Q: What does r²SCAN+D3(BJ) give for Bi2Te3-type In2Te3 (R-3m) (+1.5% uniaxial strain along [11-20]) (remark: without LO-TO splitting)?
A: The highest optical phonon frequency at Γ is 154 cm⁻¹.

Task: estimate the MACE-MPA-0 (machine-learned potential) result for SrNiGe (P4/nmm, no. 129) (remark: without LO-TO splitting).
Answer: highest optical phonon frequency at Γ 195 cm⁻¹

Task: estimate the GGA-PBEsol result for KCdSbBrF5 (P1, no. 1) (remark: without LO-TO splitting).
Answer: highest optical phonon frequency at Γ 454 cm⁻¹

Task: estimate the GGA-PBEsol result for ZrTi2Ni3Si3 (P3m1) (remark: without LO-TO splitting).
Answer: highest optical phonon frequency at Γ 359 cm⁻¹

Task: estimate the GFN1-xTB (tight binding) result for TiO (P-62m) (-2.4% biaxial strain in the (10-10) plane, other dimensions held) (remark: without LO-TO splitting).
Answer: highest optical phonon frequency at Γ 514 cm⁻¹

Task: estimate the r²SCAN result for MnGaP2O8 (C2, no. 5) (same cell size and shape as AlGaP2O8) (remark: without LO-TO splitting).
Answer: highest optical phonon frequency at Γ 1150 cm⁻¹

Q: What does EAM (force field) give for TiPd5 (Cmmm, no. 65) (remark: without LO-TO splitting)?
A: The highest optical phonon frequency at Γ is 250 cm⁻¹.

Task: estimate the WC result for HgHf2Ti (P4/mmm) (remark: without LO-TO splitting).
Answer: highest optical phonon frequency at Γ 244 cm⁻¹

Task: estimate the GGA-PBEsol result for Gd4Pd3PtBi4 (P-43m) (remark: without LO-TO splitting).
Answer: highest optical phonon frequency at Γ 144 cm⁻¹

Q: What does GGA-PBEsol give for PbSn2ZnS4 (Cm, no. 8) (ε_biax = -1.5% in the (100) plane) (remark: without LO-TO splitting)?
A: The highest optical phonon frequency at Γ is 314 cm⁻¹.

Q: What does HSE give for ZnSc2ZrN4 (I-4, no. 82) (remark: without LO-TO splitting)?
A: The highest optical phonon frequency at Γ is 705 cm⁻¹.

Task: estimate the HSE result for NbVW2 (Fm-3m, no. 225) (remark: without LO-TO splitting).
Answer: highest optical phonon frequency at Γ 280 cm⁻¹

Task: estimate the PET-MAD-S 1.6 (machine-learned potential) result for Ag4AuSn (C2, no. 5) (remark: without LO-TO splitting).
Answer: highest optical phonon frequency at Γ 151 cm⁻¹

Task: estimate the MACE-MPA-0 (machine-learned potential) result for MnAu5 (P-62m, no. 189) (remark: without LO-TO splitting).
Answer: highest optical phonon frequency at Γ 143 cm⁻¹

Task: estimate the GGA-PBEsol result for AuPt2Zn (I-4m2) (-3% biaxial strain in the (001) plane) (remark: without LO-TO splitting).
Answer: highest optical phonon frequency at Γ 183 cm⁻¹

Task: estimate the r²SCAN result for SnGe5Se5Te (P3m1, no. 156) (remark: without LO-TO splitting).
Answer: highest optical phonon frequency at Γ 207 cm⁻¹

Q: What does MACE-MPA-0 (machine-learned potential) give for silver selenogallate (R-3m, no. 166) (same cell size and shape as AgInSe2) (remark: without LO-TO splitting)?
A: The highest optical phonon frequency at Γ is 139 cm⁻¹.
Experiment gives unstrained AgGaSe2 (I-42d) a highest zone-centre phonon of 252.1 cm⁻¹ (polarised infrared spectroscopy).

Task: estimate the GGA-PBEsol result for LaAuSO2 (P21, no. 4) (ε_biax = -3.6% in the (001) plane) (remark: without LO-TO splitting).
Answer: highest optical phonon frequency at Γ 575 cm⁻¹

Task: estimate the PET-MAD-S 1.6 (machine-learned potential) result for YTaSb (P4/nmm, no. 129) (remark: without LO-TO splitting).
Answer: highest optical phonon frequency at Γ 195 cm⁻¹

Q: What does PET-OMat-S (machine-learned potential) give for Zr8Co2CuNi (P422, no. 89) (remark: without LO-TO splitting)?
A: The highest optical phonon frequency at Γ is 205 cm⁻¹.

Task: estimate the PET-OMat-S (machine-learned potential) result for GaAl3As2Sb2 (P3m1) (+3.38% shear strain between [0001] and [11-20]) (remark: without LO-TO splitting).
Answer: highest optical phonon frequency at Γ 353 cm⁻¹

Q: What does GGA-PBEsol give for ScSbSe (P4/nmm) (remark: without LO-TO splitting)?
A: The highest optical phonon frequency at Γ is 255 cm⁻¹.

Task: estimate the rVV10 result for HfTi2Se6 (R-3) (remark: without LO-TO splitting).
Answer: highest optical phonon frequency at Γ 255 cm⁻¹

Q: What does r²SCAN+D3(BJ) give for Sn3Se4Te2 (P-3m1, no. 164) (remark: without LO-TO splitting)?
A: The highest optical phonon frequency at Γ is 243 cm⁻¹.